We ran PET-OMat-S (machine-learned potential) on the tetragonal SrCa5Zn4(110) surface (space group P4/mmm, No. 123) (t_film = 5.2 Å) and found that its surface energy is 0.47 J/m².

When Au incorporated on the Pt sublattice in rhombohedral Pt2Cu2Al (space group R-3m, No. 166) (1-in-14 replacement) is calculated with r2SCAN meta-GGA, the substitution energy is 0.35 eV.

We ran GGA-PBEsol on the (11-20) surface of GeC (space group P-6m2) (6.4 Å film) and found that its surface energy is 1.91 J/m².

When Ag incorporated on the Pd sublattice in trigonal Rh2Pd (space group P-3m1, No. 164) (1-in-9 replacement) is calculated with HSE06 hybrid DFT, the density of states within about 0.4 eV of the Fermi level is 1.024 states/eV per atom.

We ran HSE06 hybrid DFT on Ag incorporated on the Al sublattice (site 1 of 2) in rhombohedral Al4C3 (1-in-16 replacement) (remark: doubtful) and found that its calculated widest gap near the Fermi level is 0.543 eV, its net spin moment of the cell is 0.500 μB and its largest spin moment on one atom is 0.083 μB. Experimentally, undoped Al4C3 (R-3m) has a band gap of 2.3 eV (single crystal, optical absorption).

When the monoclinic Rh4CoNi5(100) surface (space group C2/m, No. 12) (t_film = 19.1 Å) is calculated with HSE06 hybrid DFT, the work function is 4.30 eV.

We ran r2SCAN meta-GGA on Sn incorporated on the Bi sublattice in tetragonal Ba2Bi (space group I4/mmm, No. 139) (25% Sn substitution) and found that its lattice constant a is 5.337 Å, its lattice constant c is 19.15 Å, its mean distance from the doped site to its 9 nearest neighbours is 3.733 Å and its change in volume per atom is 0.294 %.

When the tetragonal AgCu2(110) surface (space group I4/mmm, No. 139) (t_film = 7.7 Å) is calculated with r2SCAN meta-GGA, the work function is 4.37 eV.

We ran GGA-PBEsol on a neutral Se vacancy in tetragonal Y5SiSe4 (space group I4/m, No. 87) (30 atoms per supercell) and found that its density of states within about 0.4 eV of the Fermi level is 0.413 states/eV per atom.

We ran r²SCAN+SOC on Cu substituting for Au (site 1 of 3) in Y4Au3Al (space group Pmm2) (1 in 12) and found that its density of states within about 0.4 eV of the Fermi level is 0.748 states/eV per atom.

When a (100) film of CaAu2In2 (about 9 Å thick (on the ordered crystal's own axes)) is calculated with GGA-PBEsol, the lattice constant a is 4.311 Å, the lattice constant b is 12.47 Å, the mean distance to the nearest neighbour is 2.799 Å and the height between the outermost atoms is 7.006 Å.

When the trigonal Ti6Bi2N(0001) surface (space group P-3m1, No. 164) (t_film = 14.4 Å) is calculated with HSE06 hybrid DFT, the calculated band gap is 0.00 eV.

When Ge incorporated on the C sublattice in rhombohedral Zr8C3N4O (space group R-3m, No. 166) (1-in-6 replacement) is calculated with r²SCAN+D3(BJ)-ATM (remark: doubtful: it includes the strain energy of another functional's geometry), the substitution energy is 3.89 eV.

We ran PET-OMat-S (machine-learned potential) on CuAu3Ag2Zn8 (space group Pm) and found that its shear modulus (Hill average) is 19.65 GPa, its Young's modulus (Hill average) is 54.75 GPa, its highest zone-centre vibration of the computed cell is 199.9 cm⁻¹, its Poisson's ratio (Hill average) is 0.393, its longitudinal speed of sound in a polycrystal is 3.364 km/s and its transverse speed of sound in a polycrystal is 1.411 km/s.

We ran r²SCAN+D3(BJ)+SOC on a neutral Se vacancy (site 1 of 6) in trigonal HfSnSSe3 (space group P3m1, No. 156) (36-atom supercell, referenced to the pure elements) (remark: doubtful: it includes the strain energy of another functional's geometry) and found that its formation energy is 1.56 eV.

When In8P3Sb5 (space group Cm) is calculated with PET-MAD-S 1.6+D3(BJ) (machine-learned potential), the formation energy is -0.22 eV per atom.